Crystal & Space group & expt. & Functional & Remark & Result \\
\hline
MgSeO & P2$_{1}$3 & - & r²SCAN & doubtful & effective mass of electrons 1.18 m_e \\
ScIn$_{3}$O$_{6}$ & Pmn2$_{1}$ & - & r²SCAN+D3(BJ)-ATM & - & mean clamped-ion dielectric constant 5.037; long-wavelength refractive index n$_{∞}$ averaged over polarisation directions 2.244 \\
double perovskite NaLa$_{2}$TaO$_{6}$ & - & - & HSE12s+SOC & - & calculated VBM–CBM gap 6.02 eV \\
zinc-blende GaAs & F-43m & volume 22.59 Å³/atom (diffraction) & PBEsol+D3 & - & mean atomic volume 22.7 Å3/atom \\